formula, symmetry, system, experimental value, functional, remark, result
Sc4Pd2Al, R-3m, "(0001) surface, 14.7 Å film", -, rev-vdW-DF2, -, electronic density of states near the Fermi level (within about 0.2 eV) 0.732 states/eV per atom
Ni2HfSi2, "I4/mmm, no. 139", "Pd-on-Si substitution (Pd_Si), dopant: Pd, 10%", -, DFT-r2SCAN, -, cell length a 3.729 angstrom; unit-cell edge length c 9.749 angstrom; mean distance between the dopant and its 5 nearest neighbours 2.434 angstrom; lattice volume change on a per-atom basis 1.598 %
Sn2Al2Sr3, "Immm, no. 71", "(100) surface, thickness t = 6.7 Å", -, DFT-HSE06, -, work function Φ 3.1 eV
ThNF, "R-3m, no. 166", "(10-10) surface, thickness t = 6.9 Å", -, TASK, -, electron affinity 0.8 eV
Sc4Y2Ge3O2, "I4/mmm, no. 139", "neutral vacant Y site (Va_Y), pure-element reservoirs, 33-atom supercell", -, r2SCAN+rVV10, -, formation energy 3.5 eV
La2Pd2Au3, C2/m, "(001) surface, 20.1 Å film", -, SOGGA, -, electronic density of states near the Fermi level (within about 0.2 eV) 0.472 states/eV per atom
SrGe2I6, C2/m, -, -, rev-vdW-DF2, -, theoretical energy gap 2.3 eV
AgAu2Pd6, "C2/m, no. 12", "(001) surface, thickness t = 7.9 Å", -, DFT-PBEsol, -, work function Φ 4.8 eV
SrPd2As3P, Imm2, -, -, DFT-r2SCAN, -, Debye temperature from elastic constants 229.5 K
Al2Ta5TiC4, "P3m1, no. 156", "Hf-on-Ti substitution (Hf_Ti), sublattice concentration 1/4", -, DFT-PBEsol, -, substitution energy E_sub 0.2 eV
Y5As3, "P63/mcm, no. 193", "Hf-on-Y substitution (Hf_Y) (15-fold site), sublattice concentration 1/20", -, DFT-HSE06, -, substitution energy E_sub 1.2 eV
In2Sr2O5, -, "thin (100)-oriented layer, ~14 Å thick, indexed on the ordered crystal's axes, outermost Sr replaced by Ba", -, DFT-r2SCAN, -, ionization potential (IP) 3.6 eV
LaAg3Al2, P6/mmm, "In substituting for Al, 1 in 12", -, DFT-r2SCAN, -, cell length a 5.754 angstrom; unit-cell edge length c 4.283 angstrom; mean distance between the dopant and its 6 nearest neighbours 2.798 angstrom; lattice volume change on a per-atom basis 1.120 %
D019 WCo3, P63/mmc, "Sn substituting for Co, 1 in 18", -, r2SCAN+rVV10, doubtful: it includes the strain energy of another functional's geometry, substitution energy E_sub 1.6 eV
HfCu2Se3, "P21/m, no. 11", -, -, PET-MAD-S 1.6 (machine-learned potential), -, V/N 21 Å3/atom
half-Heusler CuMgSb, -, -, -, DFT-PBEsol, -, electronic density of states near the Fermi level (within about 0.2 eV) 0.146 states/eV per atom; avg. Fermi velocity v_F 6.965 10⁵ m/s
AlGa2Sr2, "C2/m, no. 12", "(010) surface, thickness t = 4.6 Å", -, WC, -, work function Φ 1.7 eV
wolframite-type WMgO4, -, "Ir-on-W substitution (Ir_W), sublattice concentration 1/8", -, SOGGA11, "doubtful: differences from other cells or methods may come from unequal k-meshes, smearings or other settings", largest single-site spin moment (m_max) 1.365 μB
Pb2SSe, "P4/nmm, no. 129", "(101) surface, thickness t = 12.3 Å", "bulk PbS0.5Se0.5 (alloy, Fm-3m): band gap = 0.33 eV (300 K)", DFT-HSE06, -, theoretical minimum vertical band gap 1.317 eV
2H-WSe2, -, "Rh-on-W substitution (Rh_W), sublattice concentration 1/8", -, HSE06+D3(BJ), -, theoretical ε(lowest unoccupied) − ε(highest occupied) 0.000 eV
Pb3Mg3P2TeO14, "P321, no. 150", "Ge-on-P substitution (Ge_P), sublattice concentration 1/4", "undoped Pb3Mg3P2TeO14 (trigonal, P321): band gap = 4.96 eV", DFT-HSE06, "doubtful: a hybrid seldom loses a moment, so this one has probably kept a false state from its start", theoretical maximum gap around the Fermi energy 4.562 eV; theoretical ε(lowest unoccupied) − ε(highest occupied) 0.000 eV; total magnetic moment per cell 0.000 μB; largest single-site spin moment (m_max) 0.000 μB
SrBiCuS2Se, Cmcm, -, -, r2SCAN-L, -, theoretical energy gap 1.4 eV
CoLi17O18, "C2, no. 5", middle dopant–dopant configuration, -, DFT-HSE06, doubtful: two programs disagree under PBEsol, pairwise interaction energy ΔE_int (positive = repulsive) -2.892 eV
ilmenite NiTiO3, R-3, "Bi substituting for Ti, 1 in 8", -, MS1, not the ground state; doubtful: it includes the strain energy of another functional's geometry, substitution energy E_sub 8.0 eV